Simulation summary

r²SCAN gives Al₂CuLi₅ in R3m a shear modulus of 24 GPa and an E of 61 GPa.
r2SCAN+rVV10 gives MgHg2CdTe4 in I-42m a shear modulus of 13 GPa and an E of 36 GPa.
r²SCAN predicts that LaPS in Pnma has a shear modulus of 44 GPa and an E of 109 GPa.
r²SCAN gives hexagonal NiMnGe in P6₃/mmc a shear modulus of 67 GPa and an E of 173 GPa.
r2SCAN+rVV10 predicts that Zn₂Ac₃Si₄ in C2/m has a shear modulus of 61 GPa and an E of 146 GPa.
r²SCAN predicts that Pt₄Rh₅ in I4/mmm has a shear modulus of 122 GPa and an E of 319 GPa.
r²SCAN gives stannite Ag2CdGeSe4 in I-42m a shear modulus of 14 GPa and an E of 39 GPa.
r²SCAN predicts that Al₂Pd₅Y in I4/mmm has a shear modulus of 64 GPa and an E of 167 GPa.
r2SCAN+rVV10 gives TlZn₄P₃ in R-3m a shear modulus of 32 GPa and an E of 82 GPa.
GGA-PBEsol gives ZrPdSb in Pnma a shear modulus of 40 GPa and an E of 109 GPa.
r²SCAN predicts that CoTa₄C₂ in Cmcm has a shear modulus of 137 GPa and an E of 352 GPa.
r²SCAN gives Y₂Pb₂O₇ in Fd-3m a shear modulus of 79 GPa and an E of 202 GPa.
r²SCAN predicts that Ta₃TmC₄ in Cmmm has a shear modulus of 213 GPa and an E of 512 GPa.
r²SCAN gives OsSi2 in Cmce a shear modulus of 135 GPa and an E of 336 GPa.
r²SCAN gives Ta₂ZrC₃ in P-3m1 a shear modulus of 216 GPa and an E of 523 GPa.
r2SCAN+rVV10 gives Pt2InSe3 in P-3m1 a shear modulus of 31 GPa and an E of 80 GPa.
r²SCAN predicts that FeV₆Ge in Pm-3 has a shear modulus of 95 GPa and an E of 243 GPa.
r²SCAN gives NbInO₄ in P2/c a shear modulus of 68 GPa and an E of 181 GPa.
r²SCAN gives NbZrSb in I4/mmm a shear modulus of 43 GPa and an E of 116 GPa.
r2SCAN+U+rVV10 gives MnRbBr₃ in P6₃cm a shear modulus of 7 GPa and an E of 18 GPa.
r²SCAN gives ZnMg₂N₂ in I4/mmm a shear modulus of 31 GPa and an E of 84 GPa.
r²SCAN predicts that TcCs₂F₆ in P-3m1 has a shear modulus of 12 GPa and an E of 32 GPa.
r²SCAN gives TiHfN in Cmmm a shear modulus of 114 GPa and an E of 290 GPa.
r2SCAN+rVV10 gives Ni₃La₄Sb₈ in I-42m a shear modulus of 34 GPa and an E of 89 GPa.
GGA-PBEsol gives spinel ZnGa2O4 in Fd-3m a shear modulus of 82 GPa and an E of 215 GPa. When it is measured, the Young's modulus is 227 GPa (polycrystal).
r2SCAN+rVV10 gives BiGa₂As in P-4m2 a shear modulus of 33 GPa and an E of 83 GPa.
r2SCAN+rVV10 predicts that Ca2MgWO6 in P21/c has a shear modulus of 89 GPa and an E of 224 GPa.
r2SCAN+rVV10 gives In₄BiTe₃ in I4/mmm a shear modulus of 23 GPa and an E of 61 GPa.
r2SCAN+rVV10 predicts that MgGe₂Sb₂ in Cmcm has a shear modulus of 19 GPa and an E of 49 GPa.
r2SCAN+rVV10 predicts that SnMgNa₂S₄ in C2 has a shear modulus of 17 GPa and an E of 40 GPa.
r²SCAN predicts that YAsP₄ in P2₁/m has a shear modulus of 44 GPa and an E of 110 GPa.
r²SCAN gives La3Ir3Si2 in Pnma a shear modulus of 31 GPa and an E of 82 GPa.